Calculated properties

With r2SCAN+rVV10, we obtain for Tl3OI in R-3m a volume of 29 Å³/atom.
With DFT-r2SCAN, we obtain for Ca₅Ga₂As₆ in Pbam, no. 55 a volume of 24 Å³/atom. As measured, it has a volume of 23.90 Å³/atom (diffraction).
With DFT-r2SCAN, we obtain for ordered Sc₃Cd₀.₅Zn₀.₅N in Fm3̄m, no. 225 a volume of 17 Å³/atom.
Calculations on CsTaCl₆ in C2/c, no. 15 with r2SCAN+rVV10 yield a volume of 28 Å³/atom.
Calculations on Cu2Be3S4 in P-43m with DFT-PBE yield a volume of 15 Å³/atom.
Calculations on KNaCdTe₂ in I4̄m2, no. 119 with DFT-r2SCAN yield a volume of 34 Å³/atom.
With r2SCAN+U, we obtain for Na₁.₅Li₁.₅CrF₆ garnet a volume of 11 Å³/atom. Measurements on Na1.5Li1.5CrF6 (Ia-3d) find a volume of 11.71 Å³/atom (diffraction).
With DFT-r2SCAN, we obtain for ThRhAl in P6̄2m, no. 189 a volume of 21 Å³/atom.